[r²SCAN+rVV10] (Mg, Ti)-codoped w-AlN with Mg on 8.33% and Ti on 8.33% of cation sites, (0001)-oriented film at +3% biaxial strain, single Al40Mg4Ti4N48 special quasirandom structure (remark: not checked against measurements): a lattice parameter = 3.241 Å, unit-cell dimension along the c axis = 4.853 Å
[r²SCAN+rVV10] (Zn, Ti)-codoped w-AlN with Zn on 8.33% and Ti on 8.33% of cation sites, (0001)-oriented film at +1% biaxial strain, single Al40Zn4Ti4N48 special quasirandom structure (remark: not checked against measurements): a lattice parameter = 3.169 Å, unit-cell dimension along the c axis = 4.952 Å
[LDA] periodically repeated stack of (100)-oriented TiO2 and ZrO2 layers on a common anatase lattice, 2 and 1 cation planes in turn, stress-free, space group C2/m, the ideal anatase cell's axes (remark: not checked against measurements): unit cell parameter a = 3.820 Å, cell length b = 3.811 Å, length of lattice vector c = 9.879 Å, cell volume per formula unit = 35.95 Å^3, max(abs(α − 90°), abs(β − 90°), abs(γ − 90°)) = 0.9 °
[PBEsol] Al,Si-codoped polar orthorhombic (Pca2_1) Hf0.5Zr0.5O2 with Al on 12.5% and Si on 6.25% of the cation sites and compensating vacancies on 3.12% of the O sites, cell and ions relaxed to zero stress, single Hf13Zr13Al4Si2O62 SQS cell (remark: not checked against measurements; the polar phase is strongly distorted): a lattice parameter = 5.217 Å, b-axis length = 4.972 Å, unit-cell dimension along the c axis = 5.014 Å
[r2SCAN] tetragonal tin monophosphide: unit-cell parameter a = 3.835 Å, length of lattice vector c = 6.086 Å; vs experiment: a = 3.831, c = 5.963 Å
[PBEsol] wurtzite GaN with Zn on 12.5% of the cation sites and Hf on 12.5% of the cation sites, stress-free, one quasi-random Ga36Zn6Hf6N48 cell (remark: not checked against measurements): a lattice parameter = 3.245 Å, unit-cell dimension along the c axis = 5.206 Å
[r2SCAN] ZrCu2P2 (P-3m1): unit-cell parameter a = 3.800 Å, length of lattice vector c = 6.158 Å
[r2SCAN] HfIrGe (Pnma), short axis b, intermediate axis a, long axis c: unit-cell parameter a = 6.511 Å, b-axis length = 4.022 Å, length of lattice vector c = 7.530 Å; vs experiment: a = 6.49, b = 4.014, c = 7.52 Å (polycrystal, 295 K, powder XRD, on the paper's own axes)
[LDA] perovskite SrZrO3, (001) film at -1% biaxial strain, space group P21/m, pseudocubic axes a ≤ b (remark: not checked against measurements): unit cell parameter a = 4.015 Å, cell length b = 4.015 Å, length of lattice vector c = 4.088 Å, cell volume per formula unit = 65.88 Å^3, mean interoctahedral B–X–B bond angle = 153.7 °, max(abs(α − 90°), abs(β − 90°), abs(γ − 90°)) = 0.5 °
[r²SCAN+rVV10] wurtzite Al0.75Sc0.25N with Hf on 4.17% of the cation sites and C on 4.17% of the anion sites, cell and ions relaxed to zero stress, single Al34Sc12Hf2C2N46 SQS cell (remark: not checked against measurements): a lattice parameter = 3.256 Å, unit-cell dimension along the c axis = 4.980 Å
[PBEsol] 4-formula-unit SrTiO3 perovskite supercell with 3 Ba substituted for Sr, lowest arrangement found, (001) film at -2% biaxial strain, space group P4mm, pseudocubic axes a ≤ b (remark: not checked against measurements; for one orientation of the dopants): unit cell parameter a = 3.886 Å, cell length b = 3.886 Å, length of lattice vector c = 4.082 Å, cell volume per formula unit = 61.66 Å^3, mean interoctahedral B–X–B bond angle = 173.3 °
[PBEsol] 8-formula-unit BaTiO3 perovskite supercell with 5 Zr substituted for Ti, single quasirandom supercell, fully relaxed at zero pressure, Pm phase, pseudocubic lattice parameters a ≤ b ≤ c (remark: not checked against measurements; functionals give different space groups): unit cell parameter a = 4.094 Å, cell length b = 4.125 Å, length of lattice vector c = 4.126 Å, cell volume per formula unit = 69.68 Å^3, mean interoctahedral B–X–B bond angle = 172.6 °, max(abs(α − 90°), abs(β − 90°), abs(γ − 90°)) = 0.1 °
[PBEsol] elemental tantalum (Im-3m): unit-cell parameter a = 3.281 Å; vs experiment: a = 3.306 Å (cubic, powder)
[LDA] rock salt-type AlN:Ca,Hf (16.7% Ca, 16.7% Hf, relative to all cations), cell and ions relaxed to zero stress, single Al32Ca8Hf8N48 SQS cell (remark: not checked against measurements): a lattice parameter = 4.270 Å
[r²SCAN+rVV10] perovskite SrHfO3 with 1 La for Sr and 1 N for O in 8 formula units, lowest arrangement found, stress-free, space group Pm, pseudocubic axes a ≤ b ≤ c (remark: not checked against measurements): unit cell parameter a = 4.073 Å, cell length b = 4.074 Å, length of lattice vector c = 4.089 Å, cell volume per formula unit = 67.84 Å^3, mean interoctahedral B–X–B bond angle = 156.5 °, max(abs(α − 90°), abs(β − 90°), abs(γ − 90°)) = 0.4 °
[RPBE] L12 YIn3: unit-cell parameter a = 4.7098 Å; vs experiment: a = 4.594 Å (300 K, X-ray diffraction)